According to optB88-vdW, a neutral Li-on-Pt antisite (Li_{Pt}) in Li2PtSb [F-43m] (32-atom cell) has a density of states within about 0.4 eV of the Fermi level of 0.280 states/eV per atom. At the r²SCAN+rVV10 level, VMo2NbO8 [Cmm2] shows a density of states within about 0.4 eV of the Fermi level of 0.397 states/eV per atom. At the PBEsol level, SrRuO3 [I4/mcm] shows a density of states within about 0.4 eV of the Fermi level of 0.563 states/eV per atom, a spin polarisation near the Fermi level of -20.24 % and a largest spin moment on one atom of 1.189 μB. As measured, SrRuO3 (Pnma) has an ordered moment of 1.4 μB (for Ru, neutron powder diffraction). At the PBE+D3(BJ) level, an As dopant on a Na site (As_{Na}) in cubic Laves phase Au2Na (1 in 8) (remark: doubtful: the cell isn't fully relaxed) shows a density of states within about 0.4 eV of the Fermi level of 0.283 states/eV per atom.